Compound, Space group, Case, Functional, Remark, E_vac − E_F [eV], measured
tetragonal PtNiCuAl3, "P4mm, tetragonal", "(110) face, 8.4 Å thick", DFT-r2SCAN, doubtful, 4.76, -
6R-TaS2, R3m, "sheet, 2 layers", DFT-PBE, doubtful, 5.04, TaS2 (P63/mmc): work function = 5.6 eV